First-principles data

Crystal  Symmetry  System  observed  Theory  Remark  Result
EuGe2-type SrGe$_{2}$  -  -  a = 4.104, c = 5.165 Å (experimental value quoted from Evers et al.)  rev-vdW-DF2  -  lattice constant a 4.144 angstrom; c 5.115 angstrom
cubic double perovskite Sr$_{2}$AlNbO$_{6}$  -  -  -  r2SCAN+D3  -  calculated direct gap E$_{g}$^dir 3.51 eV
monoclinic Li$_{3}$NiCoMnO$_{6}$  C2  -  -  PBE+U  -  lattice constant a 5.024 angstrom; unit-cell edge length b 8.702 angstrom; c 5.075 angstrom; interaxial angle β 109.35 deg
cubic ZrO2  Fm-3m  -  ZrO2 (phase not stated): formation enthalpy = -1100.8 kJ/mol (298 K)  r2SCAN+D4  -  enthalpy of formation -3.75 eV per atom
orthorhombic Sr$_{2}$(VO)$_{3}$(SeO$_{3}$)$_{5}$  Pnma  -  volume = 14.57 Å³/atom (293 K, diffraction)  revPBE  it relaxed far from the starting structure  volume per atom 16.4 Å³/atom
rutile FeF2  P42/mnm  -  bulk modulus = 100 GPa (rutile, single crystal, 298 K, isothermal, K' fixed at 4.65, X-ray diffraction compression)  r2SCANh  -  bulk modulus 113 GPa
tetragonal NiTa$_{2}$O$_{6}$  P4$_{2}$/mnm  -  a = 4.71, c = 9.12 Å (tetragonal, FeTa2O6 type)  vdW-DF-cx  -  lattice constant a 4.733 angstrom; c 9.041 angstrom
bixbyite In$_{2}$O$_{3}$  Ia$\bar{3}$  -  cohesive energy = 4.461 eV per atom (cubic, atomization energy at 0 K)  DFT (r2SCAN)  -  E$_{coh}$ 4.51 eV per atom
cubic Tm$_{2}$S$_{3}$  Ia$\bar{3}$  -  Tm2S3 (cubic): band gap = 2.43 eV  HSE06+D3  4f levels left out  calculated band gap E$_{g}$ 3.08 eV
hcp Tm  P6$_{3}$/mmc  -  shear modulus = 30.4 GPa, Young's modulus = 74 GPa (CRC handbook value), Poisson's ratio = 0.217 (hcp), C11 = 92.5 GPa (ultrasonic velocities at room temperature), C12 = 33.5 GPa (ultrasonic velocities at room temperature)  DFT (PBE)  -  isotropic shear modulus 30.7 GPa; E$_{iso}$ 75.3 GPa; orientation-averaged Poisson's ratio 0.224; elastic stiffness constant C$_{11}$ 87.0 GPa; elastic stiffness constant C$_{12}$ 27.4 GPa; elastic stiffness constant C$_{13}$ 22.4 GPa
wolframite-type MgWO$_{4}$  -  -  -  rev-vdW-DF2  -  elastic stiffness constant C$_{33}$ 278 GPa; elastic stiffness constant C$_{44}$ 75.1 GPa; elastic stiffness constant C$_{66}$ 44.5 GPa
β-Na$_{2}$S$_{2}$  -  -  Na2S2 (R-3m): volume = 26.23 Å³/atom (diffraction)  r2SCAN0  -  volume per atom 21.9 Å³/atom
B33 HfPt  Cmcm  -  HfPt (Pm-3m): volume = 16.85 Å³/atom (diffraction)  AM05  -  volume per atom 18.2 Å³/atom
orthorhombic Fe$_{7}$C$_{3}$  Pnma  -  volume = 9.31 Å³/atom (diffraction)  r2SCANh  -  volume per atom 9.3 Å³/atom
palladosilicide (Pd$_{2}$Si)  -  -  Debye temperature = 337 K (calorimetric, low-temperature specific heat)  r2SCAN+rVV10  -  longitudinal wave velocity v$_{l}$ 5.37 km s⁻¹; shear sound velocity 2.44 km s⁻¹; Debye temperature T$_{D}$ 331 K
ZnB₁₂O₁₄(OH)₁₀  P2₁/c, monoclinic  on the r2SCAN+rVV10 structure  -  B3LYP  -  calculated band gap E$_{g}$ 8.18 eV
L21 Co$_{2}$TiGa  -  -  a = 5.848 Å (L2_1)  optB86b-vdW  -  lattice constant a 5.789 angstrom
xenotime YPO$_{4}$  I4$_{1}$/amd  -  -  MS2  -  enthalpy of formation -3.14 eV per atom
YAlO$_{3}$ perovskite  -  -  formation enthalpy = -1813.4 kJ/mol (perovskite, 298 K)  optB86b-vdW  -  enthalpy of formation -3.57 eV per atom
double perovskite Ba$_{2}$YbTaO$_{6}$  -  -  volume = 14.77 Å³/atom (diffraction)  DFT (PBE)  -  volume per atom 15.2 Å³/atom
clinopyroxene LiCrGe$_{2}$O$_{6}$  P2$_{1}$/c  -  -  DFT (r2SCAN)  -  elastic stiffness constant C$_{33}$ 172 GPa; elastic stiffness constant C$_{44}$ 62.8 GPa; elastic stiffness constant C$_{66}$ 72.6 GPa
monoclinic KZn₄(BO₃)₃  P2/c, monoclinic  -  -  DFT (r2SCAN)  -  lattice constant a 6.886 angstrom; unit-cell edge length b 4.994 angstrom; c 12.548 angstrom; interaxial angle β 93.02 deg
triclinic La$_{4}$Cu$_{6}$MnS$_{10}$  P$\bar{1}$  -  -  optB86b-vdW  -  magnetization M 0.24 μB per atom
L21 Mn$_{2}$VAl  -  -  -  r2SCANh  -  volume per atom 14.5 Å³/atom
alpha-NiS  -  -  ordered moment = 1.5 μB (B8 (NiAs type), for Ni, at 0 K)  PBE+D3  D3 may have made this false  site-resolved spin magnetic moment of Ni 0.00 Bohr magnetons
orthorhombic In$_{2}$Te$_{3}$  Imm2  on the r2SCAN+rVV10 structure  In2Te3 (α, F-43m): band gap = 1.1 eV (298 K)  G0W0 from r2SCAN, plus r2SCAN's shift by spin-orbit coupling  -  calculated band gap E$_{g}$ 1.09 eV
rhombohedral B$_{6}$P  R$\bar{3}$m  -  -  hybrid DFT (HSE06)  -  volume per atom 8.6 Å³/atom
cubic Y$_{3}$Fe$_{5}$O$_{12}$  Ia$\bar{3}$d  -  shear modulus = 78.1 GPa (garnet, 296 K, Hill average of single-crystal stiffnesses), Young's modulus = 200 GPa (microwave ferrite substrate), Poisson's ratio = 0.295 (garnet, 298 K, Hill average of single-crystal stiffnesses), C11 = 268 GPa (garnet, 298 K), C12 = 110.6 GPa (garnet, 298 K)  BLYP  -  isotropic shear modulus 64.3 GPa; E$_{iso}$ 167 GPa; orientation-averaged Poisson's ratio 0.297; elastic stiffness constant C$_{11}$ 220 GPa; elastic stiffness constant C$_{12}$ 95.7 GPa; elastic stiffness constant C$_{13}$ 95.7 GPa
orthorhombic MoBr$_{3}$  Pmmn  -  -  LAK  in its own antiferromagnetic order  magnetization M 0.00 μB per atom
LuAg2  I4/mmm  -  -  vdW-DF2  -  enthalpy of formation -0.33 eV per atom
orthorhombic SrBi$_{2}$Nb$_{2}$O$_{9}$  Cmc2$_{1}$  -  -  DFT-LDA  -  highest vibrational frequency at Γ including longitudinal-transverse optical splitting 890 cm^-1
Ca5(BO3)3F  Cm  on the r2SCAN structure  -  DD-RSH-CAM  -  calculated band gap E$_{g}$ 8.36 eV